Calculated properties

According to r2SCAN, triclinic Pt2Ge3Ir2S5 [P1] has an energy of formation of -0.56 eV/atom.

According to HSE06, monoclinic Cu2GeSe3 (copper germanium selenide) [Cc] has an energy of formation of -0.36 eV/atom. Experimentally, it has a formation enthalpy of -173.9 kJ/mol (powder, 298 K, EMF with a solid Cu+ electrolyte).

At the r²SCAN+U level, tetragonal CrPO4 (chromium phosphate) [I41md] shows an energy of formation of -2.15 eV/atom.

At the PBE level, cubic CrCu2 [Fd-3m] shows an energy of formation of 0.24 eV/atom.